First-principles data

formula & symmetry & functional & cell volume per atom [Å³ per atom] & observed \\
\hline
monoclinic Ba₇Nb₄O₂₄RbSc₄ & Cm & r2SCAN & 14.0 & - \\
cubic La₂PbS₄ & Fd3̄m & r2SCAN & 31.8 & - \\
tetragonal C₂CaOZr₂ & P4/nmm & r2SCAN & 13.3 & - \\
NaPd7O12 & Im-3 & r2SCAN & 10.8 & - \\
triclinic Cr₃O₁₂Sc₂ & P1̄ & r²SCAN+rVV10 & 14.9 & - \\
K2VSbS5 & Pnma & r²SCAN+rVV10 & 27.2 & - \\
orthorhombic C₅La₄ & Pbam & r2SCAN & 19.8 & - \\
VNi2Bi & P4/nmm & r2SCAN & 16.7 & - \\
tetragonal BLiMgN₂ & I4̄m2 & r2SCAN & 12.6 & - \\
triclinic As₃Cs₂Sb₃Te & P1̄ & r²SCAN+rVV10 & 39.2 & - \\
tetragonal Co₄ILa₃Si₄ & I4̄m2 & r2SCAN & 20.6 & - \\
orthorhombic CdS₂Zn & Cmmm & r²SCAN+rVV10 & 23.2 & - \\
CeZr2N4 & Cmcm & r2SCAN & 13.2 & - \\
trigonal Hf₂N₆RbZr₃ & P3̄m1 & r2SCAN & 13.2 & - \\
triclinic As₅Er₃O₁₂ & P1 & r2SCAN & 14.4 & - \\
orthorhombic Ca₂Cl₃GeLaS₄ & Cmc2₁ & r2SCAN & 23.6 & - \\
monoclinic AlF₇PbZn & C2/c & r2SCAN & 11.8 & - \\
trigonal Al₂Bi₃GaMo₂Se₁₃ & P312 & HSE06+D3 & 24.4 & - \\
Na7Mg8Au7HfSn3Sb2O28 & P1 & r2SCAN & 12.2 & - \\
tetragonal La₄O₁₆SiV₃ & P4̄m2 & r²SCAN+U & 15.1 & - \\
orthorhombic C₄MoW₃ & Fmm2 & r2SCAN & 10.4 & - \\
ScZrCu2As3 & P21/m & r2SCAN & 18.1 & - \\
tetragonal As₃₃Ga₃₈ & P4̄m2 & r²SCAN+rVV10 & 22.4 & - \\
hexagonal OTi₃ & P6/mmm & r2SCAN & 13.5 & OTi3 (P-31c): volume 13.72 Å³/atom (diffraction) \\